Computed values

O0.067Te0.933 in P3_121, random solid solution; r2SCAN+rVV10 (remark: The cell didn't keep the structure that is given, since its atoms moved up to 0.9 Å from their sites, so its values are those of a distorted form); volume 33.1 Å³/atom
Bi2 Rh3 Te2 in C2/m; r2SCAN+rVV10; volume 23.3 Å³/atom
Cl6 I1 Nb3 S1 in P3m1; r2SCAN+rVV10; volume 23.6 Å³/atom
Ag1 Cu1 Hg1 Se4 Si1 in I-4; r2SCAN; volume 24.1 Å³/atom
Ag2 F5 in P-1; r2SCAN; volume 13.9 Å³/atom; vs experiment: volume 13.96 Å³/atom (diffraction)
Mo1 N2 Ti1 in Pmmn; r2SCAN; volume 9.7 Å³/atom
Ba5Pt2O9 in P321; r2SCAN; volume 16.7 Å³/atom
manganese(II) metasilicate clinopyroxene; r2SCAN+U; volume 11.5 Å³/atom; vs experiment: volume 11.39 Å³/atom (diffraction)
BaLa2MnS5 in I4/mcm; r2SCAN; volume 24.7 Å³/atom; vs experiment: volume 24.61 Å³/atom (diffraction)
Cu2Zn0.75Mg0.25SiS4 in Pmn2_1, random solid solution; r2SCAN; volume 18.1 Å³/atom
double perovskite Ca2FeReO6; r2SCAN; volume 11.4 Å³/atom
GaP0.031N0.969 in F-43m, random solid solution; r2SCAN; volume 11.6 Å³/atom
AgCuZnSnS4 in I-42m, random solid solution; r2SCAN; volume 21.3 Å³/atom
Ca2 Ir1 Zn1 in R3m; r2SCAN+rVV10; volume 27.5 Å³/atom
Ce3ScO4Br4 in Amm2; r2SCAN+rVV10; volume 20.3 Å³/atom
In5.25Ga1.75Te10 in R32, random solid solution; r2SCAN+rVV10; volume 35.1 Å³/atom
Pt0.746Fe0.254 in Fm-3m, random solid solution; r2SCAN; volume 14.7 Å³/atom
pyrochlore gadolinium titanate; r2SCAN; volume 12.0 Å³/atom
Bi1 O2 Zr2 in I4/mmm; r2SCAN; volume 16.3 Å³/atom
MgV4O10·4H2O in P-1; r2SCAN+U; volume 10.9 Å³/atom
Sn0.246Mg0.754O in Fm-3m, random solid solution; r2SCAN (remark: The cell didn't keep the structure that is given, since its atoms moved up to 1.7 Å from their sites and it was strained by 6%, so its values are those of a distorted form); volume 12.2 Å³/atom
Tm0.75Ca0.25Ni2Ge2 in I4/mmm, random solid solution; r2SCAN; volume 15.7 Å³/atom
Ba2 O32 Ta15 in R-3; r2SCAN; volume 12.8 Å³/atom; vs experiment: volume 12.61 Å³/atom (diffraction)
Fe1 Hf4 Ir3 in I4/mmm; r2SCAN; volume 17.1 Å³/atom
Ba5 O10 Ru2 in P6_3/mmc; r2SCAN; volume 16.2 Å³/atom; vs experiment: volume 16.32 Å³/atom (293 K, diffraction)
CuGa0.25Al0.75Te2 in I-42d, random solid solution; r2SCAN+rVV10; volume 27.0 Å³/atom
Zn0.75Mn0.25V2O4 in I41/a, random alloy; r2SCAN+U; volume 10.8 Å³/atom
Cd4Te3Se in P-43m; r2SCAN+rVV10; volume 33.0 Å³/atom
Rh0.746Ag0.254 in Fm-3m, random solid solution; r2SCAN; volume 14.5 Å³/atom
Sn0.033C0.967 in Fd-3m, random solid solution; r2SCAN; volume 6.2 Å³/atom
Mg0.886Zn0.114Te in P63mc, random alloy; r2SCAN+rVV10; volume 32.8 Å³/atom
FeO in C2/c; r2SCAN+U; volume 10.3 Å³/atom; vs experiment: FeO (R-3m): volume 10.07 Å³/atom (8 K, diffraction)